Calculated properties

Q: What does DFT-PBE give for GaAl2As3 (space group Imm2)?
A: The calculated E_gap is 1.43 eV.

Q: What does DFT-HSE06 give for TiSiO4 (space group Cmmm, No. 65)?
A: The calculated E_gap is 2.52 eV.

Q: What does revPBE give for KLaTe2 (space group R-3m, No. 166) (+3% strain along the [1-100] axis, no transverse cell relaxation)?
A: The E_strain is 5.082 meV atom⁻¹ and the uniaxial tensile stress (negative in compression) is 1.294 GPa.

Q: What does DFT-PBE give for NiSnNb2O8 (space group C2/m, No. 12) (in the NiSnV2O8 lattice)?
A: The calculated E_gap is 1.53 eV.

Task: estimate the DFT-r2SCAN result for In3GaN3As (space group P3m1, No. 156).
Answer: lowest ω_opt(Γ) (< 0 if imaginary) 35.67 cm^-1

Q: What does MACE-MPA-0 (machine-learned potential) give for CeRhAg2In3 (space group P-4m2) (remark: without LO-TO splitting)?
A: The highest-frequency Γ mode without LO–TO splitting is 187 cm^-1.

Task: estimate the mBJ result for Pb2SnSeTe2 (space group Imm2, No. 44) (-0.8% (010) biaxial strain).
Answer: calculated minimum direct energy gap 0.551 eV

Task: estimate the DFT (LDA) result for rock-salt NbC (space group Fm-3m) (on the lattice of NbN).
Answer: nearest-neighbor distance averaged over all atoms 2.179 Å and average distance from the C site to its 6 nearest neighbors 2.179 Å

Task: estimate the HSE06+D3(BJ) result for Mg3SeTe2 (space group Imm2, No. 44) (uniaxially strained by +1.5% along [100]).
Answer: calculated minimum direct energy gap 3.107 eV

Task: estimate the PBE+D3 result for MgCdZn2Te4 (space group Pm, No. 6) (-2.25% (001) biaxial strain).
Answer: hole eff. mass (directional harmonic avg.) 0.246 m₀

Q: What does PBE0@PBE give for CsPbI3 (space group I4/mcm, No. 140) (remark: doubtful: the k-mesh, or the interpolation on it, may be too coarse)?
A: The calculated minimum direct energy gap is 2.499 eV.

Task: estimate the DFT-r2SCAN result for Sr2RuO2S2 (space group Imm2).
Answer: N(E) within ~0.2 eV of E_F 0.432 states/eV per atom

Measurements on unstrained BiI (C2/m) find a volume of 39.78 Å³/atom (diffraction).
Q: What does PET-MAD-S 1.6+D3(BJ) (machine-learned potential) give for beta-BiI (+1.5% (001) biaxial strain)?
A: The cell volume per atom is 41.4 Å³ per atom.

Q: What does rigid-ion Morse (force field) give for Ba2ZrSnO6 (space group P4/mmm, No. 123)?
A: The lowest ω_opt(Γ) (< 0 if imaginary) is 97.13 cm^-1.

Q: What does DFT (LDA) give for Mo2Nb2CN3 (space group I4/mmm) (at 10 GPa)?
A: The N(E) within ~0.2 eV of E_F is 0.564 states/eV per atom.

Q: What does PET-OMAD-S (machine-learned potential) give for LaPd2As2 (space group I4/mmm) (-2% biaxial strain in the (001) plane)?
A: The E_strain is 5.606 meV atom⁻¹ and the mean in-plane stress σ_∥ (positive = tensile) is -2.392 GPa.